Computed values

formula	space group	system	method	remark	result	experiment
InGa₂Al₂As₅ (indium gallium aluminum arsenide)	Cm, no. 8	-	LDA	-	electron effective mass 0.03 m_e	-
WMoS4	-	sheet, -1.5% biaxial strain in its plane	HSE06	-	calculated lowest direct bandgap 2.399 eV	-
2H-SnS2	P-3m1	+2% biaxial strain in the (0001) plane	PET-OMAD-S+D3(BJ) (machine-learned potential)	-	lowest zone-center optical phonon frequency (negative if imaginary) 204.1 cm^-1	-
monoclinic Ag₂CO₃	-	uniaxially strained by -0.8% along [010]	WC	-	electron effective mass 0.79 m_e	-
In5P3As2	Cm	+1.2% uniaxial strain along [010]	PET-OMAD-S (machine-learned potential)	-	E(ε) − E(0) 0.955 meV atom⁻¹; σ_uniaxial (tensile > 0) 0.928 GPa	-
intermetallic Li₂Ag₄ZnPb	R3̄m, no. 166	-3.6% equibiaxial strain in (0001)	PET-OMat-S (machine-learned potential)	-	mean atomic volume 17.4 Å³/atom	-
Pb₃Ge₂Si	P3m1, no. 156	-	MS2	doubtful: it includes the strain energy of another functional's geometry	formation energy 0.39 eV per atom	-
TaVO₅ (tantalum vanadium oxide)	Pm, no. 6	under an applied pressure of 6 GPa	LDA	-	unit-cell parameter a 3.671 angstrom; b-axis length 3.536 angstrom; c-axis length 6.032 angstrom; calculated density 6.625 g/cm^3; average nearest-neighbor distance ⟨dNN⟩ 1.813 angstrom; minimum first-shell distance around O 1.680 angstrom	-
Hf₂TaNbN₄ (hafnium tantalum niobium nitride)	P6̄m2, no. 187	P6̄m2-ordered, unlike-pair fraction 40%	TPSS	doubtful: it includes the strain energy of another functional's geometry	energy difference ΔE with respect to the P3m1 arrangement having 20% dissimilar-atom pairs 4.478 meV atom⁻¹	-
intermetallic KHg₂	Imma, no. 74	-	PBEsol	-	density of states N(E) averaged over approximately EF ± 0.2 eV 0.519 states/eV per atom	-
wurtzite GaP	-	+1.5% equibiaxial strain in (0001), other strain components zero	HSE06@PBE	-	calculated electronic band gap 1.79 eV	GaP (P63mc): band gap = 2.19 eV (nanostructure, film, 10 K, photoluminescence excitation)
γ′-Ni3Al	Pm-3m	-	MACE-MPA-0 (machine-learned potential)	-	longitudinal sound velocity vl (polycrystalline) 5.910 km/s; S-wave velocity of the polycrystalline material 3.174 km/s; Debye temperature (elastic) 470.4 K	Debye temperature = 467 K (Cu3Au type, calorimetric, from fit at 10 to 15 K)
vacancy-ordered double perovskite Cs₂PtI₆	-	-	PBE	-	calculated lowest direct bandgap 0.641 eV	band gap = 1.3 eV (powder, experimental gap)
Ca3Co3B4O12	R3	-	PBE+U	-	mean atomic volume 12.2 Å³/atom	-
intermetallic Fe₂Ni	Fd3̄m, no. 227	-	PW91	-	density of states N(E) averaged over approximately EF ± 0.2 eV 0.827 states/eV per atom; DOS spin polarization near EF -24.56 %; maximum local spin moment 2.214 Bohr magnetons; energy difference ΔE with respect to the I4/mmm phase 210.5 meV atom⁻¹	-
PrCo9Si4	I4/mcm	-	PBE	-	formation energy -0.47 eV per atom	-
intermetallic Ag₂NiSn	Fm3̄m, no. 225	under an applied pressure of 6 GPa	PBE	-	density of states N(E) averaged over approximately EF ± 0.2 eV 0.456 states/eV per atom; mean carrier speed at the Fermi energy 7.171 10⁵ m/s	-
WMoTe4	P-6m2	-	rev-vdW-DF2	-	mean atomic volume 25.7 Å³/atom	-
ordered Ge₀.₅Si₀.₅P	P3m1, no. 156	under an applied pressure of 1 GPa	rVV10	-	volumetric change -3.107 %	-
intermetallic FePtPdNi	P2/m, no. 10	uniaxially strained by +4.5% along [100]	PBEsol	-	unit-cell parameter a 4.713 angstrom; b-axis length 2.650 angstrom; c-axis length 4.531 angstrom; calculated density 12.93 g/cm^3; average nearest-neighbor distance ⟨dNN⟩ 2.625 angstrom; minimum first-shell distance around Ni 2.625 angstrom	-
GaNb₂AsS₄	P3̄m1, no. 164	-	PET-OMat-S (machine-learned potential)	without LO-TO splitting	top zone-centre optical mode 423 cm^-1	-
Mg₅ZnO₆ (magnesium zinc oxide)	C2/m, no. 12	-2% equibiaxial strain in (001)	rigid-ion Morse (force field)	-	E(ε) − E(0) 8.562 meV atom⁻¹; mean in-plane normal stress in the tension-positive convention -7.476 GPa	-
PtIrGe₂ (platinum iridium germanide)	Pmc2₁, no. 26	+1.6% equibiaxial strain in (001)	PBEsol	-	longest Ir bond length in the first coordination shell 3.132 angstrom; relative change in the (001) interplanar spacing -1.136 %	-
TaRhCo2	P4/mmm	+1.5% biaxial strain in the (100) plane, other dimensions held	PBE	-	calculated electronic band gap 0.00 eV	-